First-principles data

[r²SCAN+rVV10] monoclinic TcW17TaS35 (Cm): shear modulus = 40 GPa, Young's modulus = 99 GPa
[r²SCAN+U] triclinic TiCrO3 (P-1): formation energy = -2.75 eV/atom
[DFT (r2SCAN)] Mg3Mo4N8 (P63/mmc), (11-22) surface: surface energy = 1.93 J/m2
[r²SCAN+D4] BiCu2SbSe4 (Pmn21): magnetic moment = 0.00 μB/atom
[r²SCAN+rVV10] monoclinic In2Sc2CuNa3S8 (P2/m): magnetic moment = 0.00 μB/atom
[DFT (r2SCAN)] triclinic Al12Ga (P-1): adsorption energy of F by r2SCAN = -1.51 eV
[DFT (r2SCAN)] rhombohedral V3LiO4 (R-3m): largest atomic moment = 2.01 μB, magnetisation = 0.00 T, size of the spin polarisation at Fermi level = 0.00 %, lead of parallel spins over the best other order = -231 meV per magnetic atom
[DFT (r2SCAN)] CaB3N (P21/c), neutral N vacancy: change of the net moment by a vacancy = 0.00 μB
[r²SCANh] trigonal Zn15Mg7AcLiN16 (P3m1): magnetic moment = 0.00 μB/atom
[r²SCAN+rVV10] cubic SnHgAgRh (F-43m): formation energy = 0.00 eV/atom
[RPBE] monoclinic Na2As7Te12 (C2/m), compare: mixture: volume in RPBE = 35.21 Å³ per atom, formation energy in RPBE = -0.054 eV per atom
[PBE0] MgHfO3 (R3c): volume = 11.4 Å³/atom
[r²SCAN+rVV10] Sc2Zr3S9 (R-3m): volume = 22.3 Å³/atom
[derived from HSE06, and from the study of doping limits (r²SCAN+rVV10, against HSE06's band edges)] monoclinic Mg10Sb2Te7 (C2): span between the two doping limits = 0.57 eV
[DFT (r2SCAN)] orthorhombic CaPoO3 (Pna2_1): energy of the cheapest swap of two unlike atoms = 0.62 eV
[DFT (r2SCAN)] Rb2Ir2PtGe3 (Cmcm): formation energy = -0.37 eV/atom
[r²SCAN+rVV10] trigonal Li3Na3Sb2 (0001) surface (P-3m1): surface energy = 0.32 J/m2
[r²SCAN+rVV10, with faces that a learned potential relaxed and DFT didn't] Li4Ba2Cu11 (P-3m1): formation energy of a 5 nm particle, from slabs that a learned potential relaxed and DFT didn't = 0.114 eV per atom
[PBEsol ΔSCF, scaled to measurement] monoclinic AlYBr6 (C2/c): estimated energy of Ce³⁺'s lowest 4f-5d absorption = 3.53 eV
[DFT (r2SCAN)] orthorhombic ErP5O14: bulk modulus = 75 GPa
[DFT (r2SCAN)] tetragonal In4ZnCdSe4S4 (P-4): electronic permittivity by r2SCAN = 6.16
[r²SCAN+rVV10] tetragonal In2CuLiS4 (I-4): shear modulus = 22 GPa, Young's modulus = 58 GPa
[HSE06 with spin-orbit coupling] orthorhombic Pb2SrS3 (Immm): excess of the least direct gap over the band gap by HSE06 with spin-orbit coupling = 0.00 eV, narrowing of HSE06's band gap by spin-orbit coupling = 0.62 eV
[DFT (r2SCAN)] tetragonal IrSc2ThBaGeN (P4/nmm): bulk modulus = 58 GPa